When ordered Sc₀.₅Al₀.₅N in P4/mmm, tetragonal is calculated with LDA, the bulk modulus is 239 GPa.
We ran PBEsol on Al (aluminum) ((001)-plane biaxial strain: -1%) (remark: doubtful) and found that its energy relative to the unstrained cell is 2.464 meV/atom.
We ran TASK on ordered W₀.₂₅Mo₀.₇₅S₂ in P6̄m2, hexagonal (remark: doubtful) and found that its mean electron effective mass is 0.68 m_e.
When Y₃Au₃Sb₄ (yttrium gold antimonide) in I4̄3d, cubic is calculated with PBEsol, the hole mass (harmonic mean over directions) is 0.955 m_e.
We ran LDA on TaNbCN in Pm, monoclinic (under uniaxial strain of -1.5% in the [100] direction) and found that its density of states within about 0.2 eV of the Fermi level is 0.607 states/eV per atom.
When Nb2SnO6 in P-3m1 (at 6 GPa) is calculated with PBEsol, the hole mass (harmonic mean over directions) is 1.432 m_e.
We ran LDA on SbFeO₂F₂ in C2/c, monoclinic (remark: doubtful: the k-points may have missed a band edge, or a crossing of bands) and found that its hole mass (harmonic mean over directions) is 1.424 m_e.
When intermetallic MnFePtCo₅ in Pmmm, orthorhombic (under uniaxial strain of -1.2% in the [001] direction) is calculated with BLYP, the net magnetic moment is 1.49 μB/atom.
We ran r²SCAN on B1 titanium carbide (external pressure of 4 GPa) and found that its volume is 10.0 Å³/atom. Experiment gives TiC (Fm-3m) at ambient pressure a volume of 10.13 Å³/atom (diffraction).
We ran PBE on HfGe₂SiO₈ in Cmmm, orthorhombic (under uniaxial strain of +3.6% in the [010] direction) and found that its calculated smallest direct gap is 2.338 eV.
We ran PBE+D3(BJ) on ordered WS₀.₅Se₁.₅ in Pmn2₁, orthorhombic ((001)-plane biaxial strain: -2.25%) and found that its lowest optical phonon at the zone centre (negative if imaginary) is 27.88 cm⁻¹.
We ran PBE on Ge3Si3N8 in R3 (remark: doubtful) and found that its formation energy is -0.47 eV/atom.
We ran PET-OMat-S+D3(BJ) (machine-learned potential) on CuPt-ordered In2PAs in R3m and found that its bulk modulus is 59 GPa.
When CdSnTe₂ (cadmium tin telluride) in Cmmm, orthorhombic is calculated with LDA (remark: doubtful), the density of states within about 0.4 eV of the Fermi level is 0.213 states/eV per atom.
We ran r²SCAN on WGeSi₂O₈ in P3, trigonal and found that its density is 3.406 g/cm³, its mean distance to the nearest neighbour is 1.650 Å, its lattice constant a is 5.164 Å, its lattice constant c is 9.302 Å and its mean distance from the W site to its 4 nearest neighbours is 1.908 Å.
When HfZr₂N₃ (hafnium zirconium nitride) in P3̄m1, trigonal is calculated with PBEsol, the density is 9.577 g/cm³, the mean distance to the nearest neighbour is 2.262 Å, the lattice constant a is 3.148 Å and the lattice constant c is 16.28 Å.
When Mn3O4 in Fdd2 is calculated with PBE+U, the largest spin moment on one atom is 4.522 μB. When Mn3O4 (hausmannite, I41/amd) is measured, the ordered moment is 4.34 μB (for Mn, 4.7 K, tetrahedral A site).
When β-iron tetraphosphide ((001)-plane biaxial strain: -3%) is calculated with PBEsol, the longest distance from Fe to its first shell of neighbours is 2.291 Å and the strain normal to the (001) plane is 0.994 %.
When Mn₃Te₄ (manganese telluride) in R3̄m, rhombohedral (constrained to the Pt₃Te₄ lattice) is calculated with r²SCAN+rVV10, the net magnetic moment is 1.15 μB/atom.
When ZnSnPAs in I212121 is calculated with HSE06@PBE, the calculated band gap is 0.83 eV.
When CdSnO3 in C2/m is calculated with PBEsol, the formation energy is -1.42 eV/atom.
When Ga₂AlPAs₂ in Imm2, orthorhombic is calculated with GFN1-xTB (tight binding), the shear modulus (Hill average) is 32.63 GPa and the Young's modulus (Hill average) is 82.96 GPa.
When In₂CS in P3m1, trigonal ((0001)-plane biaxial strain: +2%) is calculated with HSE06, the calculated band gap is 0.44 eV.
When Ti₆AlSiC₄ in P6̄m2, hexagonal is calculated with optB88-vdW, the calculated band gap is 0.00 eV.